Calculated properties

Task: estimate the r2SCAN result for FeIrO4 (Cmmm).
Answer: bulk modulus 216 GPa

Task: estimate the r2SCAN result for MoRe3C2 (P-6m2, hexagonal).
Answer: bulk modulus 396 GPa

Q: What does r²SCAN+rVV10 give for Y2Ge3Te6 (C2/m)?
A: The bulk modulus is 40 GPa.

Task: estimate the r2SCAN result for Hf5Bi2H4 (I4/mmm, tetragonal).
Answer: bulk modulus 41 GPa

Q: What does r²SCAN+rVV10 give for CsHfSbTe (R3m, rhombohedral)?
A: The bulk modulus is 37 GPa.

Q: What does r²SCAN+U give for AlTiO3 (Cc, monoclinic)?
A: The bulk modulus is 214 GPa.

Q: What does r²SCAN+rVV10 give for LaAsS (Pnma)?
A: The bulk modulus is 75 GPa.

Q: What does r2SCAN give for ZrCoSi (Pnma, orthorhombic)?
A: The bulk modulus is 165 GPa.

Task: estimate the r2SCAN result for K2BaAl3Si3 (P63/mcm, hexagonal).
Answer: bulk modulus 42 GPa

Task: estimate the r2SCAN result for pyrochlore Y2V2O7.
Answer: bulk modulus 211 GPa

Task: estimate the r²SCAN+rVV10 result for Ag2ZnSiSe4 (Pc, monoclinic).
Answer: bulk modulus 59 GPa

Q: What does r2SCAN give for ErScAl (I4/mmm, tetragonal)?
A: The bulk modulus is 64 GPa.

Q: What does r²SCAN+rVV10 give for Li2In3GaAs2Te2Se2 (P-4m2, tetragonal)?
A: The bulk modulus is 41 GPa.

Task: estimate the r²SCAN+rVV10 result for LiTeO2Br (P21/m, monoclinic).
Answer: bulk modulus 44 GPa

Task: estimate the r2SCAN result for K3NaRu2O8 (C2/c, monoclinic).
Answer: bulk modulus 30 GPa

Task: estimate the r²SCAN+rVV10 result for CsTa4Te8 (P-6m2, hexagonal).
Answer: bulk modulus 24 GPa

Task: estimate the r2SCAN result for AgVMoTeO8 (P2/c).
Answer: bulk modulus 45 GPa

Task: estimate the r²SCAN+rVV10 result for anilite (Cu7S4).
Answer: bulk modulus 94 GPa

Task: estimate the r2SCAN result for TiFe14Co26Ni4Cu2Ga16Ge (Pm, monoclinic).
Answer: bulk modulus 186 GPa

Q: What does r2SCAN give for InB4O6 (R-3, rhombohedral)?
A: The bulk modulus is 36 GPa.

Q: What does r2SCAN give for Cu2GaS3 (Imm2, orthorhombic)?
A: The bulk modulus is 86 GPa.

Q: What does r2SCAN give for AlAsO4 (Cmmm, orthorhombic)?
A: The bulk modulus is 237 GPa.
In experiments on AlAsO4 (low-quartz type, P3121), the bulk modulus is 36 GPa (single crystal, single-crystal X-ray diffraction in diamond-anvil cell).

Task: estimate the r²SCAN+rVV10 result for MgZnS2 (I-42d, tetragonal).
Answer: bulk modulus 70 GPa

Task: estimate the r2SCAN result for Tl7Ru8O28 (R-3m, rhombohedral).
Answer: bulk modulus 153 GPa

Task: estimate the r2SCAN result for Ir2Be2Zn (P4/mbm).
Answer: bulk modulus 223 GPa

Q: What does r2SCAN give for KTi5As6 (R-3m, rhombohedral)?
A: The bulk modulus is 84 GPa.

Q: What does r2SCAN give for Gd17BiO27 (P3, trigonal)?
A: The bulk modulus is 137 GPa.

Task: estimate the r2SCAN result for ScHfTi2N4 (P63mc).
Answer: bulk modulus 268 GPa

Task: estimate the r²SCAN+rVV10 result for Ba2AlTaO6 (Fm-3m, cubic).
Answer: bulk modulus 183 GPa

Q: What does r²SCAN+rVV10 give for RbLiSe (P4/nmm, tetragonal)?
A: The bulk modulus is 26 GPa.

Task: estimate the r²SCAN+U result for YBi3O6 (Ia-3, cubic).
Answer: bulk modulus 129 GPa

Q: What does r2SCAN give for Sr2MgPt2 (Immm, orthorhombic)?
A: The bulk modulus is 64 GPa.